C$_2$H$_{10}$N$_2$O$_{12}$S$_4$Zn$_3$ (space group C2/c, monoclinic)
functional: r2SCAN+rVV10
remark: without LO-TO splitting
top zone-centre optical mode: 3333 cm⁻¹

ordered In$_{0.25}$Ga$_{0.75}$N (space group Cm, monoclinic)
functional: DFT-r2SCAN
E$_g$ (r2SCAN, 300 K): 1.14 eV
measured: In0.25Ga0.75N (alloy, P63mc): band gap 2.55 eV (film, 105 nm, 295 K, optical transmission)